Calculated properties

Se [Cmcm]; rVV10; computed min. direct gap: 0.995 eV [measured: Se (P3221): smallest direct gap 1.95 eV (at an unstated temperature)]
CaCuO2 [Cmmm]; DFT-r2SCAN; cell parameter a: 5.420 Å; b lattice parameter: 5.422 Å; c-axis length: 3.165 Å; ρ_calc: 4.843 g cm⁻³; mean distance to the closest neighbouring atom: 2.059 Å; Cu–neighbour distance averaged over the 4 closest atoms: 1.917 Å